DFT results

Q: What does rMS-RPBEl give for TaTiSi (space group P4/mbm) (superlattice period 1 + 1) (remark: doubtful: it includes the strain energy of another functional's geometry)?
A: The enthalpy of formation is -0.64 eV per atom.

Task: estimate the optB86b-vdW result for Hg2CuTi-type Mn2CoGe (remark: doubtful: it includes the strain energy of another functional's geometry).
Answer: enthalpy of formation -0.16 eV per atom

Q: What does DFT (LDA) give for KNbO3 (space group Amm2) (remark: doubtful: it includes the strain energy of another functional's geometry)?
A: The enthalpy of formation is -2.93 eV per atom.
In the lab, it shows a formation enthalpy of -1336 kJ/mol (orthorhombic perovskite, powder, 298 K, oxide melt solution calorimetry with thermochemical cycle).

Q: What does RPA@r2SCAN give for VPt2Ga (space group P63/mmc) (remark: doubtful: it includes the strain energy of another functional's geometry)?
A: The enthalpy of formation is -0.47 eV per atom.

Task: estimate the DFT-PBEsol result for TiPdNiAl (space group F-43m).
Answer: enthalpy of formation -0.67 eV per atom

Q: What does DFT (r2SCAN) give for RbAgCdSe2 (space group I-4m2)?
A: The enthalpy of formation is -0.82 eV per atom.

Q: What does PET-OMat-S (machine-learned potential) give for Ni2Al3 (space group I4/mmm)?
A: The enthalpy of formation is -0.51 eV per atom.
In experiments on Ni2Al3 (hexagonal, P-3m1), the formation enthalpy is -282.4 kJ/mol, or -0.5854 eV/atom (298 K).

Task: estimate the r2SCAN+SOC result for W4B3C3 (space group Amm2) (superlattice period 1 + 1) (remark: doubtful: it includes the strain energy of another functional's geometry).
Answer: enthalpy of formation 0.34 eV per atom

Task: estimate the hybrid DFT (HSE06) result for Co8FeAg (space group P2/m) (superlattice period 1 + 1) (remark: doubtful: it includes the strain energy of another functional's geometry).
Answer: enthalpy of formation 0.03 eV per atom

Task: estimate the BLYP result for Al6BiSbTe4 (space group P4/nmm) (superlattice period 2 + 2) (remark: doubtful: it includes the strain energy of another functional's geometry).
Answer: enthalpy of formation -0.15 eV per atom

Q: What does DFT (LDA) give for a sheet of Ag2BrI (remark: doubtful: it includes the strain energy of another functional's geometry)?
A: The enthalpy of formation is -0.37 eV per atom.

Q: What does DFT-PBEsol give for Zn2GaMg (space group C2/m)?
A: The enthalpy of formation is -0.02 eV per atom.